Simulation summary

* Bi3SbO2Te4 (Cm), on the lattice of Bi3SbO2Se4: r2SCAN (remark: doubtful) average high-frequency dielectric constant 20.75, n_avg (long-wavelength limit, mean over directions) 4.556
* tetragonal Au4Pt4Rh (I4/mmm, tetragonal): HSE06 average volume per atom 16.0 Å3/atom
* hexagonal Cu5Au (P-62m, hexagonal), on the lattice of AuZn5: r2SCAN+SOC density of electronic states g(E) within roughly 0.2 eV on either side of the Fermi level 0.321 states/eV per atom
* monoclinic ordered In0.5Al0.25Ga0.25As0.5Sb0.5 (Pm, monoclinic), +3% biaxial strain in the (001) plane: PBEsol (remark: without LO-TO splitting) highest phonon wavenumber at q = 0 (without LO–TO splitting) 310 cm⁻¹
* tetragonal AgRbSe (P4/nmm, tetragonal): HSE06 maximum zone-centre vibrational frequency of the computational cell 135.8 cm⁻¹
* tetragonal SnCdS2 (P4/mmm, tetragonal), on the lattice of CdPbS2: PBEsol lowest zone-center optical phonon frequency (negative if imaginary) 38.61 cm⁻¹
* rhombohedral Cu3NiMg2 (R-3m, rhombohedral): r2SCAN phonon-limited basal-plane resistivity at 300 K 6.022 μΩ cm, 300 K lattice-scattering resistivity along c 8.895 μΩ cm, electron-phonon coupling constant λ 0.175, mean free path le of conduction electrons at 300 K 18.98 nm
* CdSb2 (Pna21): r2SCAN hole effective mass (harmonic mean over directions) 0.381 m₀, maximum zone-centre vibrational frequency of the computational cell 181.4 cm⁻¹
* orthorhombic ordered Ca4NPTe0.5Se0.5 (Amm2, orthorhombic): HSE06 average volume per atom 23.5 Å3/atom
* orthorhombic Sn2HfSiO8 (Cmm2, orthorhombic): MS0 hole effective mass (harmonic mean over directions) 1.700 m₀
* tetragonal V4Mo (I4/m, tetragonal), on the lattice of MoFe4: PBEsol density of electronic states g(E) within roughly 0.2 eV on either side of the Fermi level 1.166 states/eV per atom
* hexagonal Pt6WTa (P-6m2, hexagonal): mBEEF density of electronic states g(E) within roughly 0.2 eV on either side of the Fermi level 0.387 states/eV per atom
* monoclinic Al2CuSe3I (Cm, monoclinic), at 8 GPa: PBEsol lowest zone-center optical phonon frequency (negative if imaginary) 29.81 cm⁻¹
* orthorhombic LiK3Rb2O2Te (Pmm2, orthorhombic): SCAN+rVV10 (remark: doubtful) hole effective mass (harmonic mean over directions) 2.405 m₀
* rock-salt barium oxide (Fm-3m, cubic): r2SCAN Voigt–Reuss–Hill shear modulus 37.39 GPa, Young's modulus (Voigt–Reuss–Hill average) 96.41 GPa, energy relative to the P63/mmc phase -15.40 meV/atom, polycrystalline Poisson's ratio ν (Hill average) 0.289, aggregate compressional wave velocity VP 4.591 km s⁻¹ [measured: shear modulus = 36 GPa (298 K), Poisson's ratio = 0.297 (isotropic average of measured elastic constants), longitudinal speed of sound = 4.489 km/s (rock salt, 280 K, adiabatic, Hill average of single-crystal constants, ultrasonic pulse)]
* HfMo2O8 (P-3m1), -3.6% biaxial strain in the (0001) plane: rVV10 E_strain 14.69 meV/atom, mean in-plane stress σ∥ (positive = tensile) -4.001 GPa
* tetragonal AuPdZr4 (P4/mmm, tetragonal): PBEsol ΔHf -0.47 eV/atom
* Ca2ScO3Cl (P4/nmm): r2SCAN+D3(BJ)-ATM (remark: without LO-TO splitting) highest phonon wavenumber at q = 0 (without LO–TO splitting) 710 cm⁻¹
* tetragonal RuCs2ClBr5 (I4mm, tetragonal): AM05 magnetic moment per atom 0.22 μB per atom
* rhombohedral CrBaF6 (R-3m, rhombohedral), +1% biaxial strain in the (0001) plane, other dimensions held: PBEsol lowest zone-center optical phonon frequency (negative if imaginary) 33.42 cm⁻¹
* orthorhombic CdNa2Cl4 (Cmmm, orthorhombic), on the lattice of Na2MgCl4: PBEsol calculated lowest direct bandgap 3.950 eV
* monoclinic Zr2Y4C5N (Cm, monoclinic): BEEF-vdW average volume per atom 15.0 Å3/atom
* cubic Sn2Ag (Fm-3m, cubic): PBEsol ΔHf 0.00 eV/atom
* tetragonal Ti2CO (I41/amd, tetragonal): HSE06 C33 377.0 GPa, C44 158.3 GPa, polycrystalline Poisson's ratio ν (Hill average) 0.209, aggregate compressional wave velocity VP 9.569 km s⁻¹, S-wave velocity of the polycrystalline material 5.804 km s⁻¹, elastic Debye temperature θD 891.4 K
* cubic AlFeCo2 (Fm-3m, cubic): HSE06 density of electronic states g(E) within roughly 0.2 eV on either side of the Fermi level 0.401 states/eV per atom, spin polarization around the Fermi energy -30.42 %, maximum spin magnetic moment on a single atom 3.174 Bohr magnetons [measured: CoFe0.5Al0.5 (Pm-3m): ordered moment = 2.68 μB (film, 10 nm, for Fe, 300 K, XMCD sum rules)]
* orthorhombic AlAg (Pnma, orthorhombic): r2SCAN-L average volume per atom 17.3 Å3/atom [measured: AlAg (R-3m): volume = 17.18 Å³/atom (diffraction)]
* tetragonal NbF4 (niobium tetrafluoride) (I4/mmm, tetragonal), +2% uniaxial strain along [100], other dimensions held: r2SCAN+rVV10 lowest zone-center optical phonon frequency (negative if imaginary) 51.00 cm⁻¹
* Ta6O (C2/m): HSE12s+SOC average volume per atom 16.2 Å3/atom
* ferroelectric lithium niobate (R3c, rhombohedral), -1% biaxial strain in the (0001) plane: r2SCAN E_strain 1.551 meV/atom, mean in-plane stress σ∥ (positive = tensile) -2.392 GPa
* tetragonal AlGa2NSb2 (I-4m2, tetragonal): r2SCAN density of electronic states g(E) within roughly 0.2 eV on either side of the Fermi level 0.352 states/eV per atom
* orthorhombic Nb2CrCN2 (Immm, orthorhombic), +3% biaxial strain in the (010) plane: LDA calculated band gap Eg 0.00 eV
* hexagonal Mn3Mg2O8 (P63mc, hexagonal): PBEsol ΔHf -2.08 eV/atom